Computed values

With PBEsol, we obtain for CaAg₂Te₂ (P3̄m1, #164) (remark: doubtful: two programs disagree under PBEsol) a thermal expansion coefficient along the c axis at 300 K of 2.183 10⁻⁶/K.
With LDA, we obtain for CaSnTi2O6 (Amm2) a transverse speed of sound in a polycrystal of 3.237 km/s and an elastic Debye temperature of 468.1 K.
Calculations on Zn₂Si₂P₂SbAs (P1, #1) with PBEsol (remark: doubtful) yield a mean electronic relative permittivity of 13.22 and a long-wavelength refractive index (mean over directions) of 3.636.
With r2SCAN, we obtain for HfRuC (P6̄2m, #189) a volume of 12 Å³/atom.
With r2SCAN, we obtain for Al₅N₄Sb (R3m, #160) (remark: without LO-TO splitting) a top optical phonon of 842 cm-1.
Calculations on MgZnCd₅Te₇ (Cm, #8) with vdW-DF2 yield a volume of 37 Å³/atom.
Calculations on MgNi₂AsP (Fmm2, #42) with PBEsol+DMFT yield a largest lasting moment of a d shell in the paramagnet of 0.043 μB, a largest instantaneous moment of a d shell of 0.953 μB and a mass enhancement of the quasiparticles of 1.192.
Calculations on Sn₃Si₇ (I4̄m2, #119) (biaxially strained by -0.5% in the (001) plane) with PBEsol yield a lowest optical phonon at the zone centre (negative if imaginary) of 28.57 cm⁻¹.
With r2SCAN, we obtain for BaScCuTe₃ (Cmcm, #63) a mean electron mass of 0.58 m_e.
Calculations on La₂Fe₂AlSiC (Cm, #8) with r²SCAN+rVV10 yield an energy of formation of -0.4 eV/atom.
With PBEsol, we obtain for 9R-BaRuO3 (R-3m) (-1.2% uniaxial strain along [11-20]) a computed band gap of 0.0 eV.
Calculations on chalcopyrite ZnSiSb₂ (biaxially strained by +1% in the (100) plane) with HSE06 yield a lowest optical phonon at the zone centre (negative if imaginary) of 60.34 cm⁻¹.
Calculations on FeB2 (P6/mmm) with rVV10 yield a density of states within about 0.2 eV of the Fermi level of 0.930 states/eV per atom, a mean Fermi velocity of 2.419 10⁵ m/s, a spin polarisation near the Fermi level of -62.59 % and a largest spin moment on one atom of 0.662 μB.
With r2SCAN, we obtain for HfZrGe₂O₈ (Cm, #8) (P = 20 GPa) a static permittivity of 11.
Calculations on SrRu₂O₆ (P3̄1m, #162) (-4.5% biaxial (0001) strain at constant perpendicular cell length) with PBEsol (remark: without LO-TO splitting) yield a top optical phonon of 672 cm-1. As measured, unstrained SrRu2O6 (layered hexagonal, Ru honeycomb, P-31m) has a highest zone-centre phonon of 632.5 cm⁻¹ (powder, 300 K, polarized Raman).
Calculations on Ti₄IrAg (P4/mmm, #123) with r2SCAN yield a density of 8.350 g/cm³, a mean distance to the nearest neighbour of 2.751 Å, a lattice constant a of 3.015 Å, a lattice constant c of 10.76 Å and a mean distance from the Ag site to its 12 nearest neighbours of 2.937 Å.
With HISS, we obtain for Ba3BPO3 (P63/mmc) a computed band gap of 2.5 eV.
Calculations on ZrMoNiSi3 (Amm2) (on the lattice of ZrHfNiSi3) with WC yield a density of states within about 0.2 eV of the Fermi level of 0.539 states/eV per atom.
Calculations on Al₄PAs₃ (P4̄m2, #115) with PBEsol yield a long-wavelength refractive index (mean over directions) of 3.038.
Calculations on SrAgSi₃ (I4mm, #107) with PET-OMAD-S (machine-learned potential) yield a volume of 19 Å³/atom.
With r2SCAN, we obtain for Li2MgCdBiSb (Pmm2) (+5.4% shear strain between [001] and [100]) (remark: without LO-TO splitting) a top optical phonon of 314 cm-1.
Calculations on Pd₆CuAu₂Zn₃ (Cmmm, #65) (P = 5 GPa) with LDA (VWN) yield a density of states within about 0.4 eV of the Fermi level of 0.290 states/eV per atom.
Calculations on NbMnRuIr (F4̄3m, #216) (biaxially strained by -0.5% in the (111) plane) with r2SCAN yield a density of states within about 0.2 eV of the Fermi level of 0.179 states/eV per atom, a mean Fermi velocity of 5.098 10⁵ m/s, a spin polarisation near the Fermi level of -3.69 %, a largest spin moment on one atom of 4.035 μB, an energy relative to the unstrained cell of 1.088 meV/atom and a mean in-plane stress, positive in tension of -2.312 GPa.
With HLE17, we obtain for AlB₄N₅ (I4̄m2, #119) a hole mass (harmonic mean over directions) of 1.009 m_e.
With r2SCAN, we obtain for Nb₂MoRu₄Cu (P4/mmm, #123) a density of states within about 0.2 eV of the Fermi level of 0.568 states/eV per atom.
With PBEsol, we obtain for Sc2SnAs (R-3m) an energy of formation of -1.0 eV/atom.
With r2SCAN, we obtain for Hf₂RuZn (Fm3̄m, #225) a volume of 17 Å³/atom.
Calculations on Pb3CdTe2S2 (Pmmm) with GAM (remark: doubtful) yield a hole mass (harmonic mean over directions) of 0.132 m_e.
Calculations on Mn₃Pd₂PtNi₆ (C2/m, #12) with r²SCAN+rVV10 yield a volume of 12 Å³/atom.
Calculations on NbRh3 (Pm-3m) (-3% biaxial strain in the (111) plane) with HSE06 (remark: without LO-TO splitting) yield a top optical phonon of 288 cm-1.
Calculations on TaWMoAs₃ (R3, #146) with LAK yield a density of states within about 0.2 eV of the Fermi level of 0.585 states/eV per atom.
Calculations on SnSi₇ (R3m, #160) (biaxially strained by -3% in the (0001) plane) with MS0 yield an energy relative to the unstrained cell of 27.99 meV/atom and a mean in-plane stress, positive in tension of -6.804 GPa.